formula  space group  case  theory  remark  result  expt.
monoclinic ordered InP0.6As0.4  Cm  neutral As monovacancy (site 2 of 2), periodic cell with 30 atoms  PBE  doubtful  total magnetic moment per cell 0.031 μB; largest local spin magnetic moment μ_spin 0.003 μB  -
monoclinic TaSnSe4  P2/m  free-standing 2D crystal, 2L  rev-vdW-DF2  -  work function Φ 5.61 eV  -
orthorhombic tricobalt boride  Pnma  (100) surface plane, slab thickness = 7.6 Å  LDA  -  magnetization M 0.84 Bohr magnetons per atom  -
monoclinic indium digermanate  -  (110) surface plane, slab thickness = 16.0 Å  PBE  -  ionization energy 7.36 eV  -
3R-WS2  R3m  sheet, 1 layer  HSE06@PBE  -  calculated minimum direct band gap 2.472 eV  bulk WS2 (3R, R3m): smallest direct gap 2.06 eV (77 K, A exciton transition energy, exciton binding not added)
orthorhombic MgSiN2  Pna21  -  PBE+D3  doubtful: it includes the strain energy of another functional's geometry  formation energy per atom -1.27 eV atom⁻¹  -
orthorhombic B3Sb2As  Imm2  (100) surface plane, slab thickness = 7.2 Å  LDA  -  EA 4.77 eV  -
tetragonal ordered Hf0.5Ti0.5O2  I-4m2  (100) surface plane, slab thickness = 7.8 Å  SevenNet-0 (machine-learned potential)  -  surface energy 0.65 J m-2  -
PtPdSe2Te2  -  free-standing 2D crystal  r2SCAN  -  orientationally averaged effective hole mass (harmonic average) 0.747 m_e  -
rhombohedral ordered AlAs0.8Sb0.2  R3m  (11-20) surface plane, slab thickness = 4.1 Å  PET-OMAD-S (machine-learned potential)  -  surface energy 0.62 J m-2  -
monoclinic Ge3Bi2Te6  Cm  In atom occupying a Ge lattice site (site 2 of 3), substitution level 1/9  LDA  doubtful: it includes the strain energy of another functional's geometry  energy of substitution -0.38 eV  -
monoclinic Sc2AlIn3N6  C2/m  (010) surface plane, slab thickness = 9.5 Å  r2SCAN  -  EA 3.21 eV  -
trigonal HfZrCrN3  P3m1  neutral native N interstitial, 36-atom supercell, referenced to the pure elements  r2SCAN  doubtful: it includes the strain energy of another functional's geometry  E_form 2.65 eV  -
trigonal Ti2CN  P-3m1  (11-20) surface plane, slab thickness = 9.0 Å  optB88-vdW  doubtful: it includes the strain energy of another functional's geometry  surface energy 3.25 J m-2  -
zinc blende indium monoarsenide  F-43m  -  LDA  -  V/N 27.8 Å^3/atom  volume 27.79 Å³/atom (diffraction)
monoclinic ordered Sn0.5Ge0.5Se2  P2/m  free-standing 2D crystal, 4L  optB86b-vdW  -  work function Φ 5.83 eV  -